First-principles data

[r²SCAN] tetragonal Nb2Co2Pt (P4/mbm): field gradient Vzz (Nb) = -3.26 ×10²¹ V/m², field gradient's asymmetry (Nb) = 0.72, quadrupole coupling size (Nb) = 25.2 MHz, highest NQR line (Nb) = 4.02 MHz, field gradient Vzz (Co) = 7.78 ×10²¹ V/m², field gradient's asymmetry (Co) = 0.12
[r2SCAN+rVV10] CsFeNpS3 (Cmcm): volume = 27 Å³ per atom
[r2SCAN+U+rVV10] trigonal TlMnCrCl6 (P312): formation energy = -1.4 eV per atom
[r2SCAN+U+rVV10] trigonal Cs2LiCrI6 (P-3m1): largest spin moment within a sphere = 3.20 μB
[r²SCAN] NaBC4N4 (Fd-3m): distance to the next valence band = 0.00 eV
[r²SCAN] antifluorite K2O: volume = 21 Å³ per atom; vs experiment: volume 22.22 Å³/atom (diffraction)
[r²SCAN] orthorhombic SrNi2Cu3 (Cmcm): mean Bader charge (Sr) = 1.36 e, mean Bader charge (Ni) = -0.31 e, mean Bader charge (Cu) = -0.25 e
[r2SCAN+rVV10] NiSnPoO (P4/nmm): magnetic moment = 0.0 μB per atom
[r²SCAN] Ti5AlSb3 (P63/mcm): unscreened plasma energy of free electrons = 2.08 eV, least unscreened plasma energy over polarisations = 2.01 eV, lowest plasmon = 17.66 eV, plasmonic quality −ε1/ε2 at 633 nm = 0.04, sunlight absorbed by an opaque piece = 45 %, daylight through a 10 nm film = 29 %
[r2SCAN+rVV10] rhombohedral Cs2Rb2ZnBi2 (R-3m): electron density of states mass = 0.24 m_e, effective density of conduction states at 300 K = 3e+18 per cm³, distance to the next conduction band = 1.40 eV, hole mass = 1.5 m_e, hole density of states mass = 3.4 m_e, effective density of valence states at 300 K = 1.6e+20 per cm³
[r2SCAN+rVV10] monoclinic Tl3SmSc2Te6 (C2/m): nearest neighbours (Sc–Te) = 2.95 Å, nearest neighbours (Sm–Te) = 3.10 Å, nearest neighbours (Tl–Te) = 3.35 Å
[r2SCAN shifted to the HSE06 gap] alpha-HC(NH2)2SnI3 (Amm2): refractive index at 589 nm (along a) = 3.10, refractive index at 589 nm (along b) = 3.05, refractive index at 589 nm (along c) = 2.99
[r²SCAN] orthorhombic Mg14GaSb (Amm2): bulk modulus = 42 GPa
[r2SCAN+U+rVV10] monoclinic TlCrBr4 (C2/c): electron density of states mass = 3.1 m_e, effective density of conduction states at 300 K = 1.4e+20 per cm³, distance to the next conduction band of its spin = 0.04 eV, distance to the conduction bottom of the other spin = 1.44 eV, hole mass = 1.2 m_e, hole density of states mass = 3.1 m_e
[r²SCAN] hexagonal YHPo (P-6m2): formation energy = -1.1 eV per atom
[r²SCAN] BaGa2GeO6 (C2/c): distance to the next valence band = 0.00 eV
[r2SCAN+rVV10] Rb2Ni3Se4 (Fmmm): electron density of states mass = 2.0 m_e, effective density of conduction states at 300 K = 6.9e+19 per cm³, distance to the next conduction band = 0.45 eV, hole mass = 1.5 m_e, hole density of states mass = 3.6 m_e, effective density of valence states at 300 K = 1.7e+20 per cm³
[r²SCAN] tetragonal LaPd2Au4 (I4/mmm): quadrupole coupling size (Pd) = 60.1 MHz, highest NQR line (Pd) = 18.0 MHz
[r2SCAN+rVV10] rhombohedral FrTlCl3 (R-3): hole mass (in the ab plane) = 0.63 m_e, hole mass (along c) = 0.66 m_e
[r²SCAN] orthorhombic HfZrCo2 (Cmcm): quadrupole coupling size (Zr) = 1.01 MHz, highest NQR line (Zr) = 0.281 MHz, field gradient Vzz (Co) = 0.20 ×10²¹ V/m², field gradient's asymmetry (Co) = 0.64, quadrupole coupling size (Co) = 2.00 MHz, highest NQR line (Co) = 0.410 MHz
[r²SCAN] orthorhombic CuInTiSe3 (Cmcm): quadrupole coupling size (In) = 28.9 MHz, highest NQR line (In) = 4.82 MHz, field gradient Vzz (Ti) = -1.84 ×10²¹ V/m², field gradient's asymmetry (Ti) = 0.99, quadrupole coupling size (Ti) = 11.0 MHz, highest NQR line (Ti) = 2.11 MHz
[r2SCAN shifted to the HSE06 gap] monoclinic SrHfGeO5 (C2/c): refractive index at long wavelengths = 1.82, electronic permittivity = 3.32, refractive index at 589 nm = 1.85, birefringence at long wavelengths = 0.059, birefringence at 589 nm = 0.064, Abbe number = 49
[r2SCAN+rVV10] rhombohedral TlBiS2 (R-3m): bulk modulus = 49 GPa; vs experiment: bulk modulus 37.6 GPa
[r2SCAN shifted to the HSE06 gap] orthorhombic LaYS3 (Pnma): refractive index at long wavelengths = 2.59, electronic permittivity = 6.73, refractive index at 589 nm = 2.81, birefringence at long wavelengths = 0.039, birefringence at 589 nm = 0.054, onset of direct absorption at 1 per μm = 2.46 eV
[r²SCAN] monoclinic Cu6Zn2Si (C2/m): width of hyperbolic range = 0.00 eV, mean interband ε2 from 800 to 2500 nm = 31
[r²SCAN] monoclinic Fe9Ir3B4 (Pm): magnetisation = 1.67 T, spin polarisation at Fermi level = -51 %
[r2SCAN shifted to the HSE06 gap] orthorhombic RbPbPdF6 (Imma): refractive index at 589 nm (along a) = 1.71, refractive index at 589 nm (along b) = 1.95, refractive index at 589 nm (along c) = 1.72
[r²SCAN] triclinic C14H13BClF2N3O (P-1): r2SCAN gap without the coupling = 1.68 eV
[r2SCAN+rVV10 shifted to the HSE06 gap] Ru3(CO)6Cl6·8H2O (P-1): computed onset above band gap = 0.05 eV, onset of direct absorption at 10 per μm = 5.39 eV, direct absorption at 589 nm = 0.00 per μm, efficiency of an ideal solar cell 0.5 μm thick by direct absorption = 8.1 %
[r2SCAN+U] trigonal BaFeRhO6 (P312): volume = 14 Å³ per atom
[r2SCAN+rVV10] orthorhombic NpSeI (Pmmn): volume = 38 Å³ per atom
[r²SCAN] tetragonal spinel LiZnNbO4: bulk modulus = 125 GPa